Computed values

LDA run on rhombohedral WSiC2 in R3m, rhombohedral finished: density of states within about 0.2 eV of the Fermi level = 0.390 states/eV per atom, mean Fermi velocity = 3.427 10⁵ m/s
PBE run on tetragonal LiCuIn2Te4 in I-4, tetragonal finished: density = 5.173 g/cm³, mean distance to the nearest neighbour = 2.690 Å, lattice constant a = 6.371 Å, lattice constant c = 12.82 Å, mean distance from the Te site to its 4 nearest neighbours = 2.768 Å
WC run on rutile tungsten dioxide finished: volume = 11 Å³ per atom; vs experiment: WO2 (P21/c): volume 11.09 Å³/atom (diffraction)
LDA run on rhombohedral NaGeI3 in R3m, rhombohedral finished: volume = 40 Å³ per atom
PBEsol run on monoclinic CrMoB8 in C2/m, monoclinic, +2% (010) biaxial strain finished: longest distance from Mo to its first shell of neighbours = 2.317 Å, strain normal to the (010) plane = -0.845 %
PBE run on tetragonal InScN2 in P-4m2, tetragonal finished: density = 5.081 g/cm³, mean distance to the nearest neighbour = 2.133 Å, lattice constant a = 3.535 Å, lattice constant c = 4.910 Å, mean distance from the Sc site to its 4 nearest neighbours = 2.112 Å
r2SCAN run on monoclinic CdMnSi2O6 in C2/c, monoclinic finished: largest spin moment on one atom = 4.530 μB
PW91 run on rhombohedral GdGa3B3 in R3m, rhombohedral finished: largest spin moment on one atom = 7.331 μB
r2SCAN run on KSb2 in C2/m finished: density = 4.022 g/cm³, mean distance to the nearest neighbour = 3.117 Å, lattice constant a = 13.46 Å, lattice constant b = 4.169 Å, lattice constant c = 8.569 Å, β of the conventional cell = 104.0 °; vs experiment: a = 14.176, b = 4.242, c = 7.093 Å (295 K, Guinier powder X-ray diffraction, on the paper's own axes)
rev-vdW-DF2 run on tetragonal CdPbO2 in P4mm, tetragonal finished: formation energy = -1.0 eV per atom
PET-OMat-S (machine-learned potential) run on orthorhombic Na2Bi2S3Se in Imm2, orthorhombic, uniaxial strain ∥ [010]: -1.2% finished: energy relative to the unstrained cell = 1.253 meV/atom, uniaxial stress, positive in tension = -1.389 GPa
EAM (force field) run on W3Mo in P2/m finished: volume = 16 Å³ per atom
rVV10 run on SnW2S3Se3, sheet (remark: doubtful: it includes the strain energy of another functional's geometry) finished: formation energy = -0.2 eV per atom
MACE-MPA-0 (machine-learned potential) run on monoclinic Sc3YAl2N6 in C2/m, monoclinic finished: lowest optical phonon at the zone centre (negative if imaginary) = -223.9 cm⁻¹
HSE06@PBE run on double perovskite Rb2AgSbBr6, using the K2AgSbBr6 cell parameters finished: calculated smallest direct gap = 2.712 eV
PBEsol run on stannite Cu2HgSiTe4 in I-42m, tetragonal (remark: without LO-TO splitting) finished: highest zone-center phonon = 350 cm⁻¹